| Formula | Symmetry | Method | Result | experiment |
|---|---|---|---|---|
| CaAg2In2 | C2/m, #12 | r2SCAN | ρλ along the worst axis 16.7 ×10⁻¹⁶ Ω m² | - |
| Ti2TaSb | P4/mmm | r2SCAN | bulk modulus K 144 GPa | - |
| Ba2SrCaSb2O | Immm, #71 | HSE06 | calculated energy gap 0.9 eV | - |
| ScNi3 | Pm-3m, #221 | r2SCAN | net spin moment 0.2 μB per atom | - |
| La3Bi2Se | Immm | r²SCAN+rVV10 | interband contribution to ε2 at 0.5 eV 4.4; interband contribution to ε2 at 0.75 eV 1.1; interband contribution to ε2 at 1 eV 0.63; interband contribution to ε2 at 1.25 eV 1.5; interband contribution to ε2 at 1.5 eV 4.7; interband contribution to ε2 at 2 eV 8.3 | - |
| CsSbTe2 | P2_1/c, #14 | r²SCAN+rVV10 | Cs-site Vzz 2.99 ×10²¹ V/m²; (Vxx − Vyy)/Vzz at the Cs site 0.43; absolute value of eQV_zz/h at the cesium nucleus 0.248 MHz; highest Cs NQR frequency 0.052 MHz; Sb-site Vzz -16.2 ×10²¹ V/m²; (Vxx − Vyy)/Vzz at the Sb site 0.77 | - |
| Pd8AgAl2 | Immm, #71 | r2SCAN | cell volume per atom 15 A^3/atom | - |
| Ba2AlMoO6 | C2/m, #12 | HSE06 | largest absolute integrated magnetization in any Mo atomic sphere 0.54 Bohr magnetons | - |
| CsFeTiSe3 | P21/m | r²SCAN+rVV10 | Cs-site Vzz -9.70 ×10²¹ V/m²; (Vxx − Vyy)/Vzz at the Cs site 0.66; absolute value of eQV_zz/h at the cesium nucleus 0.804 MHz; highest Cs NQR frequency 0.164 MHz; Fe-site Vzz -2.15 ×10²¹ V/m²; (Vxx − Vyy)/Vzz at the Fe site 0.61 | - |
| C7H6CuN4 | Cmcm, #63 | r²SCAN+rVV10 | cell volume per atom 11 A^3/atom | volume 10.96 Å³/atom (298 K, diffraction) |
| Zr2GeN | P6_3/mmc, #194 | r2SCAN | number of electrons in occupied 4d states per Zr atom 2.8; occupied Zr 4d band centre relative to EF -3.15 eV; number of electrons in occupied 4s states per Ge atom 1.4; occupied Ge 4s band centre relative to EF -8.85 eV; number of electrons in occupied 4p states per Ge atom 2.8; occupied Ge 4p band centre relative to EF -3.01 eV | - |
| Mg3CuAu12 | P4/mmm | r2SCAN | cell volume per atom 17 A^3/atom | - |